Computed values

AgF6InRb2 (Fm-3m), on the lattice of Cs2AgInF6 by HSE06@PBE => computed minimum vertical band gap 3.706 eV
Bi2LiNaO6 (R32) by GW (G0W0@PBE) => computed minimum vertical band gap 1.246 eV
MoO2, isolated sheet by PBE0@PBE => computed minimum vertical band gap 3.235 eV
Cu2GaInO4 (P2/m), -2% uniaxial strain along [100] by PBEsol+D3(BJ) => computed minimum vertical band gap 0.717 eV
BiCuS3Sr (Cmcm) by PBEsol => computed minimum vertical band gap 1.608 eV
ordered Mg0.25Zn0.75O (P3m1) by r2SCAN => computed minimum vertical band gap 1.539 eV; vs experimental value: Mg0.25Zn0.75O (alloy, P63mc): band gap 3.83 eV (film, optical absorption)
GeO3Ti (Amm2) by HSEsol => computed minimum vertical band gap 3.465 eV
AsSbO4 (Pnna) by PBE0 => computed minimum vertical band gap 4.226 eV
AlIn2N3 (Cmc21), -3% uniaxial strain along [010] by PBEsol => computed minimum vertical band gap 0.892 eV
Ge3O9SnTi2 (P4/mmm) by PBE+U => computed minimum vertical band gap 2.033 eV
Bi2Mg2Sr (P-3m1) by r2SCAN => computed minimum vertical band gap 1.080 eV
Si by GW (G0W0@LDA) => computed minimum vertical band gap 3.202 eV; vs experimental value: smallest direct gap 3.35 eV (crystalline silicon, E0' transition)